Crystal  Space group  Case  Method  Remark  Result  experimental value
alpha-Zr  P63/mmc  +2.25% shear strain between [0001] and [1-100]  WC  -  calculated band-gap energy 0.00 eV  unstrained Zr (hexagonal, P63/mmc): band gap = 0 eV (a metal, no gap)
HfZrSn₂Se₈  -  two-dimensional structure, uniaxially strained by +1.2% along a shortest lattice vector  PBEsol  -  calculated band-gap energy 0.00 eV  -
Ga3V3N8  P-6  -  PBE  -  mass density 4.245 g/cm³; ⟨d_NN⟩ 1.803 angstrom; unit-cell edge length a 8.221 angstrom; cell parameter along the c axis 3.169 angstrom; ⟨d_NN⟩ (Ga site, 4-fold coordination) 1.942 angstrom  -
Hf₅CN₄  C2/m  -0.5% uniaxial strain parallel to [010]  PBE  -  unit-cell edge length a 10.71 angstrom; unit-cell edge length b 3.208 angstrom; cell parameter along the c axis 7.911 angstrom; mass density 13.50 g/cm³; ⟨d_NN⟩ 2.253 angstrom; minimum distance from Hf to its nearest neighbors 2.246 angstrom  -
LaCu₂  P6/mmm  -  r2SCAN  -  mass density 7.139 g/cm³; ⟨d_NN⟩ 2.702 angstrom; unit-cell edge length a 4.296 angstrom; cell parameter along the c axis 3.871 angstrom; ⟨d_NN⟩ (Cu site, 3-fold coordination) 2.480 angstrom  a = 4.345, c = 3.819 Å (diffraction)
Ru2Rh  Cmcm  -  PW91  -  electronic density of states near the Fermi level (within about 0.2 eV) 0.893 states/eV per atom  -
HfTaTi₂O₈  Pmmm  (001) biaxial strain, ε = +0.5%  r2SCAN  -  magnetization M 0.08 μB per atom  -
LiC  Immm  +2% biaxial strain in (001), no Poisson relaxation  MACE-MPA-0 (machine-learned potential)  -  lowest optical-branch frequency at the BZ center (negative for an imaginary mode) 259.4 cm-1  -
K₂AuInBr₆  Fm-3m  -  PBE  -  mass density 4.275 g/cm³; ⟨d_NN⟩ 2.992 angstrom; unit-cell edge length a 11.05 angstrom; ⟨d_NN⟩ (K site, 12-fold coordination) 3.908 angstrom  -
BiScSeTe₂  R3m  -  LDA  -  ΔH_f -0.81 eV atom⁻¹  -
zinc silicon nitride  R3m  -  PET-MAD-S 1.6 (machine-learned potential)  -  bulk modulus B 186 GPa  -
Sr3Zr2RuO9  P4/mmm  -  HSE06  -  calculated band-gap energy 0.00 eV  -
2H-germanium  -  +1% uniaxial strain parallel to [11-20]  GFN1-xTB (tight binding)  -  lowest optical-branch frequency at the BZ center (negative for an imaginary mode) 49.12 cm-1  -
Ni₈GeSi₇  Cm  -  r2SCAN  doubtful: it includes the strain energy of another functional's geometry  ΔH_f -0.45 eV atom⁻¹  -
tin monoselenide  -  two-dimensional structure  LDA  without LO-TO splitting  top zone-centre optical mode 160 cm-1  -
AlGaZnO₄  R3m  -  r2SCAN  -  calculated lowest direct bandgap 2.526 eV  -
rock-salt CsBr  Fm-3m  -  r2SCAN  -  atomic volume 49.0 Å³/atom  -
orthorhombic tridymite (SiO2)  C2221  -  MACE-MPA-0 (machine-learned potential)  -  bulk modulus B 24 GPa  SiO2 (rutile type, P42/mnm): bulk modulus = 306 GPa (single crystal, Brillouin scattering)
Co₃Cu  P-3m1  (11-20) biaxial strain, ε = -1.5%  MEAM (force field)  -  E(ε) − E(0) 5.018 meV per atom; avg. in-plane stress (+ = tension) -4.799 GPa  -
Ag₃In₃SnSb  Pmm2  -  MACE-MPA-0 (machine-learned potential)  without LO-TO splitting  top zone-centre optical mode 135 cm-1  -
GeSi₃O₈  Immm  (001) biaxial strain, ε = +0.75%  PBEsol  -  atomic volume 8.4 Å³/atom  -
Ge₄SSeTe₂  Pm  (001) biaxial strain, ε = -0.8%  HSE06  -  calculated band-gap energy 0.69 eV  -
TaNb₅Mo₆Al₄  C2  (001) biaxial strain, ε = -1.2%  SevenNet-l3i5 (machine-learned potential)  -  atomic volume 16.2 Å³/atom  -
Hf3C2N  C2/m  +1.5% biaxial strain in the (010) plane  PET-OMAD-S (machine-learned potential)  -  atomic volume 12.2 Å³/atom  -
Ca2Nb2O7  Cmc21  -  SevenNet-l3i5 (machine-learned potential)  -  lowest optical-branch frequency at the BZ center (negative for an imaginary mode) 52.89 cm-1  -
AuSbZr₂O₆  P4/mmm  -  SevenNet-0 (machine-learned potential)  without LO-TO splitting  top zone-centre optical mode 701 cm-1  -
MnSnBi  Fmmm  (010) biaxial strain, ε = -0.75%  WC  -  electronic density of states near the Fermi level (within about 0.2 eV) 0.618 states/eV per atom; degree of spin polarisation around E_F -17.68 %; max. atomic spin moment m_s 3.188 μ_B  -
Zn2SSe  R-3m  -  PBE  -  mass density 5.585 g/cm³; ⟨d_NN⟩ 2.599 angstrom; unit-cell edge length a 3.695 angstrom; cell parameter along the c axis 18.25 angstrom; ⟨d_NN⟩ (Zn site, 6-fold coordination) 2.620 angstrom  -
Ge7Si3  R3m  -  PET-OMAD-S (machine-learned potential)  -  lowest optical-branch frequency at the BZ center (negative for an imaginary mode) 45.54 cm-1  -
Ta2Si  I4/mcm  -  PBE  -  electronic density of states near the Fermi level (within about 0.2 eV) 0.567 states/eV per atom  -
Mg₂CdHg₂Se₅  I-4m2  -  LDA  -  Debye temperature from elastic constants 179.9 K  -
1T-TiTe2  P-3m1  -  LDA  -  electronic density of states near the Fermi level (within about 0.2 eV) 0.490 states/eV per atom; avg. Fermi velocity v_F 4.531 10⁵ m/s  -